Compound; Symmetry; System; Method; Mean atomic volume [A^3/atom]; measured
CdMn2Cl6; #162; -; r2SCAN+rVV10; 23.3; -
CrB-type ZrAl; #63; -; DFT-PBEsol; 19.2; -
RbTlSe2; #140; -; r2SCAN+rVV10; 30.5; -
LaMg3As3; #160; -; r2SCAN+rVV10; 25.2; -
LiNi2Si2; P-3m1; -; DFT-r2SCAN; 11.9; -
SnBiAsTe; R3m; -; rev-vdW-DF2; 30.1; -
LiTi4O5; I4/m; -; DFT-r2SCAN; 9.2; -
Mn2N; P42/mnm; -; DFT-r2SCAN; 11.4; -
BaGa2SiSe6; #1; -; r2SCAN+rVV10; 26.2; -
LuY2Pd3Bi3; #119; -; r2SCAN+rVV10; 24.3; -
LaPtSn; P-62m; -; DFT-PBE; 24.2; LaPtSn (Pnma): volume = 23.63 Å³/atom (diffraction)
Fe2O(SO4)2(OH)·H2O; P1; -; r2SCAN+U; 11.9; -
TlCo2SbO6; #148; no spin; r2SCAN+rVV10; 13.2; -
BiCu3S8; #148; -; r2SCAN+rVV10; 18.0; -
TbRhPtGe; Pna21; -; DFT-PBE; 18.1; -
Cs4Mo2O7(O2); #8; -; r2SCAN+U; 22.4; -
Sr2Ir2SnC; #71; -; DFT-r2SCAN; 23.3; -
manganese(II,III) oxide; #88; -; r2SCAN+U; 11.2; Mn3O4 (I41/amd): volume = 11.22 Å³/atom (diffraction)
CoZn2Al2; #139; -; DFT-r2SCAN; 13.4; -
Y5NiGa2; #69; -; DFT-r2SCAN; 24.8; -
RbPt3B2; #191; -; DFT-PBE; 15.3; -
NiVO(PO4); #15; -; PBE+U; 11.3; -
NbReTe; #216; -; DFT-r2SCAN; 20.2; -
LiCoSCl; #24; -; DFT-r2SCAN; 20.1; -